DFT results

Task: estimate the r2SCAN result for NpTaO4 in P2/c.
Answer: formation energy -3.37 eV atom⁻¹

Q: What does r2SCAN give for PtAu$_{3}$Ga$_{8}$ in Pm$\bar{3}$m, #221?
A: The formation energy is -0.33 eV atom⁻¹.

Task: estimate the r2SCAN result for La$_{4}$Hf$_{3}$O$_{12}$ in R$\bar{3}$, #148.
Answer: formation energy -3.79 eV atom⁻¹

Q: What does r2SCAN give for Co$_{4}$Ni$_{3}$ in P6$_{3}$/m, #176?
A: The formation energy is 0.01 eV atom⁻¹.

Task: estimate the r2SCAN result for HoCu2Si2 in I4/mmm.
Answer: formation energy -0.64 eV atom⁻¹

Task: estimate the r2SCAN result for ZrNiCd in Cmcm, #63.
Answer: formation energy -0.37 eV atom⁻¹

Task: estimate the r2SCAN result for Mn$_{3}$Al$_{9}$Si in P6$_{3}$/mmc, #194.
Answer: formation energy -0.23 eV atom⁻¹

Q: What does r2SCAN give for Sc$_{2}$CuAl$_{3}$ in P6$_{3}$/mmc, #194?
A: The formation energy is -0.51 eV atom⁻¹.

Task: estimate the HSE06 result for Nowotny–Juza LiZnP.
Answer: formation energy -0.65 eV atom⁻¹

Task: estimate the r2SCAN result for Fe$_{2}$Co$_{5}$Be in Pbam, #55.
Answer: formation energy -0.05 eV atom⁻¹

Q: What does r2SCAN give for Y$_{3}$BiTe$_{2}$ in Immm, #71?
A: The formation energy is -1.41 eV atom⁻¹.

Task: estimate the r2SCAN result for NaSrZrSbO$_{6}$ in F$\bar{4}$3m, #216.
Answer: formation energy -2.69 eV atom⁻¹

Task: estimate the r2SCAN+rVV10 result for Na$_{2}$MgBr$_{4}$ in Cmmm, #65.
Answer: formation energy -1.75 eV atom⁻¹

Task: estimate the r2SCAN result for LiPt in P$\bar{6}$m2, #187.
Answer: formation energy -0.64 eV atom⁻¹

Task: estimate the PBEsol result for Ni$_{3}$Sn$_{4}$ in C2/m, #12.
Answer: formation energy -0.28 eV atom⁻¹
In experiments on it, the formation enthalpy is -168 kJ/mol, or -0.249 eV per atom.

Task: estimate the r2SCAN+rVV10 result for LaZn$_{3}$In in Cmme, #67.
Answer: formation energy -0.44 eV atom⁻¹